Simulation summary

## α-tin(II) oxide
optB88-vdW results
V/N: 19.6 Å³ per atom
measured: volume = 17.48 Å³/atom (diffraction)

## Ba2Mn2Sb3Bi in Immm, -3% biaxial strain in the (001) plane
PET-OMat-S (machine-learned potential) results
V/N: 30.4 Å³ per atom